DFT results

[PBEsol] barium disulfide (I4/mcm, no. 140): volume per atom = 26.6 Å³ per atom; vs expt.: BaS2 (C2/c): volume = 29.04 Å³/atom (diffraction)
[HSE06] Mg3Cu2 (P-3m1, no. 164), constrained to the Mg3Zn2 lattice: calculated bandgap = 0.00 eV
[PET-MAD-S 1.6 (machine-learned potential)] L12 Pt3Ga: volume per atom = 14.9 Å³ per atom; vs expt.: Pt3Ga (P4/mbm): volume = 14.76 Å³/atom (diffraction)
[r²SCAN] Ga2AlNAs2 (I-4m2), at 2.5 GPa: lowest zone-center optical phonon frequency (negative if imaginary) = 71.67 1/cm
[PBEsol] Nb2ZnC (P63/mmc): volume per atom = 14.2 Å³ per atom
[PBEsol] ordered Sc0.5Al0.5N (Pmmm, no. 47): calculated lowest direct band-gap energy E_dir = 0.624 eV
[r²SCAN] SrAu2GaSn (Imm2, no. 44): density of states within about 0.2 eV of the Fermi energy = 0.444 states/eV per atom
[AK13] GaAl2P3 (Imm2, no. 44), +2% equibiaxial strain in (001): calculated bandgap = 2.64 eV
[HSE06] ordered Y2Mg0.5Zn0.5 (P4/mmm, no. 123): heat of formation = -0.17 eV atom⁻¹
[PBEsol] KTl2TaO4 (Cm, no. 8): volume per atom = 21.0 Å³ per atom
[optPBE-vdW] hexagonal InGaO3 (P63/mmc, no. 194), -0.8% equibiaxial strain in (11-20): elastic strain energy = 1.308 meV per atom, average in-plane stress (tensile positive) = -1.962 GPa
[r2SCAN+SOC] ZrAu (P4/nmm): density of states within about 0.2 eV of the Fermi energy = 0.511 states/eV per atom
[MACE-MPA-0 (machine-learned potential)] Ba2RuTlO6 (Fm-3m, no. 225) (remark: not the ground state): longitudinal sound speed in the polycrystalline material = 4.834 km s⁻¹, transverse acoustic velocity vT in polycrystalline form = 2.528 km s⁻¹, elastic Debye temperature θD = 339.9 K
[AM05] ScMnNi4 (F-43m, no. 216): magnetization M = 0.89 μB per atom
[PET-OMat-S (machine-learned potential)] CaCoPtO6 (P312): lowest zone-center optical phonon frequency (negative if imaginary) = 171.8 1/cm
[r²SCAN] scandium monoselenide (P-6m2, no. 187): volume per atom = 20.6 Å³ per atom; vs expt.: ScSe (Fm-3m): volume = 20.09 Å³/atom (diffraction)
[r²SCAN] Ca2Rh3Ni (R-3m, no. 166): unit-cell parameter a = 5.308 angstrom, c-axis lattice parameter = 12.47 angstrom, crystallographic density Dx = 7.329 g/cm³, avg. NN distance rNN = 2.725 angstrom
[PBEsol] PdAgAl2 (P4/mmm, no. 123): ρ0λ averaged over transport directions = 11.42 10⁻¹⁶ Ω m², in-plane ρλ product = 11.12 10⁻¹⁶ Ω m², ρ × λ parallel to the c axis = 12.08 10⁻¹⁶ Ω m², polycrystalline Poisson's ratio ν (Hill average) = 0.361, longitudinal sound speed in the polycrystalline material = 5.062 km s⁻¹, transverse acoustic velocity vT in polycrystalline form = 2.362 km s⁻¹
[HSE06] Heusler LuCu2In (Fm-3m, no. 225): calculated bandgap = 0.00 eV
[PBEsol] barium selenite (P21/m, no. 11): elastic Debye temperature θD = 287.8 K
[PBEsol] ordered K0.5Na0.5TlCl2 (P2/m, no. 10): electron effective mass = 0.71 m_e
[r²SCAN] chalcopyrite AuInTe2 (remark: without LO-TO splitting): top zone-centre optical mode = 164 1/cm
[r2SCAN+rVV10] PNO2F6 (C2/m, no. 12), external pressure of 1 GPa: calculated lowest direct band-gap energy E_dir = 4.308 eV
[PBEsol] Au2InSn (R3m, no. 160): heat of formation = -0.10 eV atom⁻¹